Mn5Ti(PO4)6 (P1) by r2SCAN+U => computed band gap 0.72 eV
inverse spinel nickel ferrite (P4_122) by r2SCAN+U => computed band gap 2.07 eV
ordered MgSe0.8S0.2 (Immm) by HSE => computed band gap 2.69 eV
Sc2HfN3 (P-3m1) by r²SCAN => computed band gap 0.00 eV
M'-yttrium tantalate (P2/c) by HSE => computed band gap 5.70 eV [experimental value: band gap = 5.1 eV (powder, absorption edge and luminescence excitation)]
TlDyS2 (R-3m) by HSE (remark: 4f levels left out) => computed band gap 2.05 eV
ZnCo2O3(O2) (C2/m) by r²SCAN => computed band gap 1.45 eV
orthorhombic arsenic pentoxide by HSE => computed band gap 3.75 eV
ordered Sc0.25Al0.75N (Cm) by HSE => computed band gap 5.03 eV
SrNiSi3 (I4mm) by r²SCAN => computed band gap 0.00 eV
CaSiAs2 (I-42d) by HSE => computed band gap 1.54 eV
Bi8Se3 (R-3m) by HSE => computed band gap 0.00 eV
Ba3Si4P6 (P2_1/m) by HSE => computed band gap 1.08 eV
löllingite (iron diarsenide) by HSE => computed band gap 1.31 eV [experimental value: band gap = 0.2 eV (marcasite, single crystal, electrical resistivity)]
CaPtGa2 (Cmcm) by r²SCAN => computed band gap 0.00 eV
corundum-type vanadium sesquioxide (R-3c) by HSE => computed band gap 2.05 eV [experimental value: V2O3 (phase not stated): band gap = 0.66 eV (low-temperature insulating phase)]
MgSn2O5 (Cmcm) by HSE => computed band gap 3.60 eV
Pr2SnSi2S8 (Cc) by GW (G₀W₀@HSE06) (remark: 4f levels left out) => computed band gap 3.60 eV
LiAg4F5 (I4) by r2SCAN+rVV10 => computed band gap 0.58 eV
Zr2Zn2Al (P4/mbm) by r²SCAN => computed band gap 0.00 eV
KLiTiF6 (P312) by HSE => computed band gap 7.33 eV
Ca3V2Si4O14 (C2/c) by r2SCAN+U => computed band gap 1.59 eV
SnB4O7 (Pmn21) by HSE => computed band gap 4.80 eV
KLiZrS3 (Cmcm) by HSE => computed band gap 2.22 eV
CaLaCrTiO6 (Pc) by HSE => computed band gap 3.83 eV
MnPt7Ge2 (I4/mmm) by r²SCAN => computed band gap 0.00 eV
Ba3(BO3)As (P6_3/mmc) by r²SCAN => computed band gap 1.82 eV
La3SiO2N3 (Fmm2) by HSE => computed band gap 2.48 eV
sinhalite (MgAlBO4) by HSE => computed band gap 8.34 eV
Rb3AuSn4 (Pmmn) by HSE => computed band gap 0.97 eV
ordered Mg0.25Zn0.75Te (I-42m) by HSE => computed band gap 2.46 eV [experimental value: Mg0.25Zn0.75Te (alloy, F-43m): band gap = 2.4 eV (UV-vis-NIR transmittance)]
PbZr2O2 (I4/mmm) by HSE => computed band gap 0.00 eV